Calculated properties

Task: estimate the DFT (PBEsol) result for TiCo2Al [P4/mmm].
Answer: formation enthalpy -0.6 eV/atom
In experiments on TiCo2Al (Fm-3m), the formation enthalpy is -220 kJ/mol (powder, 298 K, high-temperature direct synthesis calorimetry).

Task: estimate the DFT-LDA result for tetragonal SrHfO3 [I4/mcm].
Answer: calculated lowest direct bandgap 4.073 eV
When SrHfO3 (Pnma) is measured, the band gap is 6.1 eV (film, spectroscopic ellipsometry).

Q: What does optB88-vdW give for LaZn5 [P6/mmm] (remark: doubtful: it includes the strain energy of another functional's geometry)?
A: The formation enthalpy is -0.3 eV/atom.
As measured, it has a formation enthalpy of -188 kJ/mol (give or take 0.039, at 298 K, by solution calorimetry in tin).

Q: What does PET-OMAD-S (machine-learned potential) give for Au2ClBr [P4/mmm]?
A: The mean atomic volume is 20 Å^3/atom.

Q: What does DFT (PBEsol) give for TaNbC2 [C2/m] (ε_[001] = -0.8%, uniaxial)?
A: The DOS within ~0.2 eV of EF is 0.347 states/eV per atom, the E_strain is 1.187 meV atom⁻¹ and the uniaxial normal stress (compression negative) is -4.004 GPa.

Task: estimate the SevenNet-l3i5 (machine-learned potential) result for rutile-type manganese(II) fluoride.
Answer: mean atomic volume 14 Å^3/atom
As measured, it has a volume of 13.11 Å³/atom (diffraction).

Task: estimate the DFT (PBE) result for Co2OS [P-6m2] (at a pressure of 2.5 GPa).
Answer: mean atomic volume 10 Å^3/atom

Task: estimate the DFT (PBEsol) result for MoMg [Pm-3m] (fixed TiMg cell) (remark: without LO-TO splitting).
Answer: highest optical phonon frequency at Γ 270 1/cm